Na15Pt8InH16F64 (C2) was studied in HSE06, where its calculated band gap with spin-orbit coupling equals 2.06 eV. double perovskite Ca$_3$WO$_6$ was studied in HSEsol, where its calculated band gap equals 4.75 eV. In the lab, it shows a band gap of 3.6 eV (powder, diffuse reflectance). Dy2ThGa4 (Immm) was studied in r2SCAN (remark: 4f moments left out; the magnetic order is undecided), where its magnetic moment equals 0.04 μB per atom. BaY$_2$PdO$_5$ (P4/mbm) was studied in r2SCAN, where its bulk modulus equals 146 GPa. A neutral Ca vacancy in Ca5Pd2Sb (I4/mcm) was studied in r2SCAN, where its change of the net moment by a vacancy equals 0.00 μB. Fe$_2$Co$_5$Ni$_5$ (P4/mmm) was studied in r2SCAN, where its shear modulus equals 91 GPa and its Young's modulus equals 238 GPa. a MoSi2-type Hf$_2$Cu(110) slab (I4/mmm) was studied in RPBE, where its adsorption energy of O by RPBE equals -2.79 eV. Mg$_2$ZnSe$_2$S (Cmc2$_1$) was studied in DD-r2SCANH with spin-orbit coupling, where its excess of the least direct gap over the band gap by DD-r2SCANH equals 0.00 eV.